rigid-ion Morse (force field) run on TiSnO4 [Cmmm] finished: volume = 11.2 Å³/atom
AM05 run on AuCu3-type MgPd3 finished: volume = 14.8 Å³/atom
PBE run on GeSi2O6 [C222], at 3 GPa finished: volume = 14.5 Å³/atom
SevenNet-0+D3(BJ) (machine-learned potential) run on magnesium silicon nitride [R-3m] finished: volume = 8.4 Å³/atom
rigid-ion Morse (force field) run on MgZnO2 [R3m], +1.6% biaxial strain in the (0001) plane finished: volume = 12.1 Å³/atom
vdW-DF2 run on MnBi2S4 [R-3m] finished: volume = 26.1 Å³/atom
PBE+U run on chromium tantalate [I41md] finished: volume = 11.3 Å³/atom
r2SCAN run on orthorhombic ZnSnN2 [Pna21] finished: volume = 13.5 Å³/atom
r²SCAN+rVV10 run on ZrPd4Te5Se5 [P3m1] finished: volume = 23.4 Å³/atom
PBEsol run on Y2NBr3 [Ibam], at 3 GPa finished: volume = 22.4 Å³/atom
PBE run on RuCoNiSi6 [P3m1], +1.5% biaxial strain in the (0001) plane finished: volume = 14.0 Å³/atom
SCAN run on CrNbCN [R3m] finished: volume = 10.0 Å³/atom
MACE-MPA-0 (machine-learned potential) run on SrCaAl2O6 [P4/mmm] finished: volume = 11.2 Å³/atom
LDA run on TlO4Cl [F-43m] finished: volume = 16.1 Å³/atom; vs observed: volume = 18.36 Å³/atom (diffraction)
r²SCAN+D3(BJ)-ATM run on ordered Ga0.25Al0.75P0.25Sb0.5As0.25 [Pm] finished: volume = 24.9 Å³/atom
revPBE run on La2PdNiGa4 [Amm2], +1% uniaxial strain along [010] finished: volume = 21.6 Å³/atom
PET-OMat-S (machine-learned potential) run on Hf3TiO8 [Immm], -3% uniaxial strain along [100] finished: volume = 12.1 Å³/atom
RPBE run on ordered In0.5Ga0.5AlO3 [R3], -1% uniaxial strain along [0001] finished: volume = 10.3 Å³/atom
rVV10 run on ordered Ga0.5Al0.5P [P-4m2] finished: volume = 21.0 Å³/atom
rSCAN run on cubic perovskite SrCoO3 [Pm-3m], -3% biaxial strain in the (001) plane finished: volume = 10.7 Å³/atom; vs observed: unstrained SrCoO3 (Pm-3m): volume = 11.23 Å³/atom (diffraction)
MACE-MPA-0 (machine-learned potential) run on yttrium tantalate [P-4m2], at 8 GPa finished: volume = 11.2 Å³/atom; vs observed: YTaO4 (P2/c) at ambient pressure: volume = 12.21 Å³/atom (diffraction)
PET-MAD-S 1.6 (machine-learned potential) run on ThCr2Si2-type SrPd2Sb2, -0.75% biaxial strain in the (001) plane finished: volume = 23.6 Å³/atom
PBE run on B2NP [R3m] finished: volume = 8.9 Å³/atom
EAM (force field) run on CoPt2Ni9 [P4/mmm] finished: volume = 11.3 Å³/atom
PBEsol run on Be4La2YScO10 [P1], -1% uniaxial strain along [001] finished: volume = 10.6 Å³/atom
r2SCAN run on InGa2Al3N6 [Cm] finished: volume = 11.5 Å³/atom
r2SCAN run on ordered Si0.875Ge0.125 [P-43m] finished: volume = 20.4 Å³/atom
GFN1-xTB (tight binding) run on TiMoS3Se [P3m1] (remark: doubtful: it relaxed to a cell whose proportions differ from the given one's by over 8%) finished: volume = 18.1 Å³/atom
PBE run on TiNbAl6 [C2/m] finished: volume = 15.9 Å³/atom
PBE+D3(BJ) run on InBiSe [P3m1], -0.8% biaxial strain in the (0001) plane finished: volume = 27.4 Å³/atom
PBEsol run on WTi3O8 [C2/m], +2% biaxial strain in the (001) plane (remark: doubtful) finished: volume = 10.8 Å³/atom
MACE-MPA-0 (machine-learned potential) run on K3W4O12 [Im-3m], at 8 GPa finished: volume = 12.8 Å³/atom